Calculated properties

DFT-r2SCAN run on AuCu2InSn4 (space group P-3m1) finished: formation enthalpy = 0.0 eV atom⁻¹
vdW-DF-C09 run on MgSc₂TiO (space group P4/mmm) (remark: doubtful: it includes the strain energy of another functional's geometry) finished: formation enthalpy = -1.3 eV atom⁻¹
r2SCAN+D3(BJ) run on C₆H₁₀Se₆ (space group C2), at 6 GPa finished: computed bandgap energy = 0.9 eV
DFT-r2SCAN run on Sb₄Ta₂O₁₁ (space group P1̄), +3% biaxial strain in the (001) plane finished: mean atomic volume = 15 A^3/atom
DFT-PBEsol run on ordered Zn₀.₄Cd₀.₂Hg₀.₄Se₀.₄Te₀.₆ (space group P1), Cm order with 46% unlike pairs (remark: doubtful: the gap is so narrow that the bands may be crossed or inverted) finished: computed bandgap energy = 0.1 eV
DFT-r2SCAN run on TiV₃In₂Ge₂ (space group P3m1) finished: formation enthalpy = 0.1 eV atom⁻¹
DFT-r2SCAN run on Zn2Bi2O7 (space group C2/m), on the lattice of Zn2V2O7 finished: computed bandgap energy = 0.4 eV
PET-MAD-S 1.6 (machine-learned potential) run on Ca₂LuAgTe₄ (space group P2/m) finished: mean atomic volume = 30 A^3/atom
DFT-PBEsol run on Ti₈Ir₃Ag (space group P4/mmm), on the lattice of Ti8Co3Ag finished: computed bandgap energy = 0.0 eV
rev-vdW-DF2 run on MoO3-II (space group P21/m), +3% uniaxial strain along [100] finished: mean atomic volume = 13 A^3/atom; vs expt.: unstrained MoO3 (Pnma): volume 12.69 Å³/atom (diffraction)
DFT-r2SCAN run on Sr3CaAu6Ag2 (space group F222) finished: cell parameter a = 7.664 Å, lattice parameter b = 9.522 Å, c lattice constant = 16.39 Å, density = 9.444 g/cc, average nearest-neighbor distance ⟨dNN⟩ = 2.906 Å, minimum first-shell distance around Ca = 3.265 Å
PET-OMat-S (machine-learned potential) run on Co₃PtCu₄ (space group P2/m), -0.8% biaxial strain in the (001) plane finished: energy relative to the unstrained structure = 0.742 meV/atom, mean in-plane stress σ∥ (positive = tensile) = -1.248 GPa